At the MACE-MPA-0 (machine-learned potential) level, Ti₃Se₅ (C2/c) shows an average volume per atom of 21 A^3/atom.

At the mBJ level, TaNbAs2 (Imm2) shows a computed energy gap of 0.0 eV.

According to r²SCAN+rVV10, C₁₆H₁₁BrO (P1) has a computed energy gap of 2.4 eV.

At the DFT-PBEsol level, MgSc₂Se₄ (I4̄) shows a static dielectric constant κ of 9.

According to DFT-r2SCAN, Ga₆Al₂P₅Sb₃ (R3m) ((112̄0) biaxial strain, ε = -0.8%) has an a of 4.023 Å, a cell parameter along the c axis of 78.96 Å, a mass density of 4.438 g/cm³, a ⟨d_NN⟩ of 2.402 Å, a minimum first-shell coordination distance d_min of P of 2.337 Å and a first-shell P bond distance (max.) of 2.442 Å.

According to DFT-r2SCAN, Sr₃CaSe₄ (Pm3̄m) (shear strain of +3.38% between the [110] and [001] directions) has a strain energy per atom of 2.539 meV per atom and a τ_shear of 0.811 GPa.

According to DFT-r2SCAN, Ba₄Cu₈SnBiAs₆ (I4̄2m) has a N(E) within ~0.4 eV of E_F of 0.331 states/eV per atom.

According to PBEsol+DMFT, CdNiO2 (Pmmm) has a largest persistent d-electron local moment in the paramagnet of 1.917 μ_B and a largest instantaneous d-shell moment m_inst of 1.938 μ_B.

According to DFT (LDA), TiSe₂ (R3̄m) (ε_biax = +2.4% in the (0001) plane, all other strains zero) has an average band velocity magnitude at E_F of 3.092 10⁵ m/s.

At the SCAN+rVV10 level, Zr₂SiGeO₈ (I4̄m2) shows an E_form of -3.2 eV per atom.

According to DFT-HSE06, Cd₅SSeTe₃ (R3m) ((0001) biaxial strain, ε = +3%) has an average volume per atom of 33 A^3/atom.

According to DFT (LDA), Mn₂Ga₅ (P4/mbm) (at 3 GPa) has a N(E) within ~0.4 eV of E_F of 0.510 states/eV per atom, a DOS spin polarization near E_F of -19.08 % and a largest single-site spin moment (m_max) of 1.892 μ_B. Experimentally, Mn2Ga5 (P4/mbm) at ambient pressure has an ordered moment of 1.777 μB (for Mn, neutron diffraction).

According to HSE06+BSE, Sr₂Zr₃O₈ (C2/m) has a binding energy E_bind of the lowest momentum-direct exciton of 0.933 eV, a lowest dipole-allowed exciton energy of 4.863 eV and a refractive index n at 589 nm with electron-hole interaction of 2.034.

At the r²SCAN+rVV10 level, Y₅Rh₂O₁₂ (C2/m) shows a net magnetization of 0.2 μ_B/atom.

According to r²SCAN+rVV10, W₂Sn₃Se₁₀ (C2/m) has an average volume per atom of 25 A^3/atom.

At the r²SCAN0 level, Ag₂ZnSnS₄ (I4̄2m) (at 1.5 GPa) shows a computed E_g^dir of 2.351 eV.